DFT results

We ran the RPA on formation and cohesion (on PBEsol's orbitals) on Ga2LaMg2 (space group I4/mmm, tetragonal) and found that its E_f (RPA) is -0.49 eV/atom. When AgCuS4 (space group P2/m, monoclinic) is calculated with the RPA on formation and cohesion (on PBEsol's orbitals), the E_f (RPA) is -0.06 eV/atom and the RPA cohesive energy is 2.83 eV/atom. When Ge3LaY (space group C2221, orthorhombic) is calculated with the RPA on formation and cohesion (on PBEsol's orbitals), the E_f (RPA) is -0.78 eV/atom. When BaPtGe3 (space group I4mm) is calculated with the RPA on formation and cohesion (on PBEsol's orbitals), the E_f (RPA) is -0.65 eV/atom. When Pt2SnSi (space group Pmn21) is calculated with the RPA on formation and cohesion (on PBEsol's orbitals) (remark: from white Sn), the E_f (RPA) is -0.61 eV/atom. In the lab, BiNa3 (P63/mmc) shows a formation enthalpy of -45.5 kcal/mol (hexagonal, 298 K). When hexagonal BiNa3 (space group P63/mmc, hexagonal) is calculated with the RPA on formation and cohesion (on PBEsol's orbitals), the E_f (RPA) is -0.49 eV/atom and the RPA cohesive energy is 1.87 eV/atom. When CoSi2 (Fm-3m) is measured, the formation enthalpy is -102.9 kJ/mol. We ran the RPA on formation and cohesion (on PBEsol's orbitals) on fluorite-type CoSi2 (space group Fm-3m) (remark: from ferromagnetic hcp Co) and found that its E_f (RPA) is -0.34 eV/atom. When BP (F-43m) is measured, the formation enthalpy is -115 kJ/mol (give or take 0.024, from β-rhombohedral boron and white phosphorus, at 298 K, by fluorine combustion calorimetry) and the cohesive energy is 984 kJ/mol (heats of formation). When wurtzite BP (space group P63mc) is calculated with the RPA on formation and cohesion (on PBEsol's orbitals), the E_f (RPA) is -0.50 eV/atom and the RPA cohesive energy is 4.93 eV/atom. We ran the RPA on formation and cohesion (on PBEsol's orbitals) on La2PtSi2 (space group Cm, monoclinic) and found that its E_f (RPA) is -0.94 eV/atom. When C2NbZr (space group R-3m, rhombohedral) is calculated with the RPA on formation and cohesion (on PBEsol's orbitals) (remark: from hcp Zr), the E_f (RPA) is -0.87 eV/atom. When AgLi2Sn2 (space group I41/amd, tetragonal) is calculated with the RPA on formation and cohesion (on PBEsol's orbitals) (remark: from white Sn), the E_f (RPA) is -0.34 eV/atom. When CeHN (space group F-43m, cubic) is calculated with the RPA on formation and cohesion (on PBE's orbitals), the E_f (RPA) is -1.10 eV/atom. We ran the RPA on formation and cohesion (on PBEsol's orbitals) on O5Sr3Ti (space group C2, monoclinic) (remark: from hcp Ti) and found that its E_f (RPA) is -3.18 eV/atom. When SiTcTi (space group P-62m, hexagonal) is calculated with the RPA on formation and cohesion (on PBEsol's orbitals) (remark: from hcp Ti), the E_f (RPA) is -0.82 eV/atom. We ran the RPA on formation and cohesion (on PBEsol's orbitals) on BeNbRh2 (space group P4/mmm, tetragonal) and found that its E_f (RPA) is -0.55 eV/atom. In the lab, FeSi (FeSi type, P213) shows a formation enthalpy of -19.2 kcal/mol. When B2 FeSi is calculated with the RPA on formation and cohesion (on PBEsol's orbitals), the E_f (RPA) is -0.28 eV/atom and the RPA cohesive energy is 4.49 eV/atom. Experimentally, SiY (Cmcm) has a formation enthalpy of -135 kJ/mol, or -0.698 eV/atom (298 K). When SiY (space group Pnma, orthorhombic) is calculated with the RPA on formation and cohesion (on PBEsol's orbitals), the E_f (RPA) is -0.89 eV/atom and the RPA cohesive energy is 5.08 eV/atom. We ran the RPA on formation and cohesion (on PBEsol's orbitals) on Rh2Si2Y (space group I4/mmm, tetragonal) and found that its E_f (RPA) is -1.11 eV/atom and its RPA cohesive energy is 5.82 eV/atom. When LaO3Sc (space group R3c, rhombohedral) is calculated with the RPA on formation and cohesion (on PBEsol's orbitals), the E_f (RPA) is -3.74 eV/atom. We ran the RPA on formation and cohesion (on PBEsol's orbitals) on RhSi4Zr4 (space group C2/m, monoclinic) (remark: from hcp Zr) and found that its E_f (RPA) is -1.00 eV/atom. We ran the RPA on formation and cohesion (on PBE's orbitals) on Cs2H6Pt (space group Fm-3m, cubic) and found that its E_f (RPA) is -0.40 eV/atom. We ran the RPA on formation and cohesion (on PBEsol's orbitals) on CuGeLi (space group Cmcm, orthorhombic) and found that its E_f (RPA) is -0.22 eV/atom and its RPA cohesive energy is 3.00 eV/atom. When BNbNi (space group Cmcm, orthorhombic) is calculated with the RPA on formation and cohesion (on PBE's orbitals), the E_f (RPA) is -0.59 eV/atom and the RPA cohesive energy is 6.02 eV/atom. We ran the RPA on formation and cohesion (on PBEsol's orbitals) on Al2CuNi (space group P4/mmm, tetragonal) and found that its E_f (RPA) is -0.43 eV/atom. We ran the RPA on formation and cohesion (on PBEsol's orbitals) on LiBaSb (space group P63/mmc) and found that its E_f (RPA) is -1.11 eV/atom and its RPA cohesive energy is 3.09 eV/atom. When β-GaLiO2 is calculated with the RPA on formation and cohesion (on PBEsol's orbitals), the E_f (RPA) is -2.23 eV/atom and the RPA cohesive energy is 4.46 eV/atom. We ran the RPA on formation and cohesion (on PBEsol's orbitals) on Al2LaSc (space group P4/mmm, tetragonal) and found that its E_f (RPA) is -0.41 eV/atom.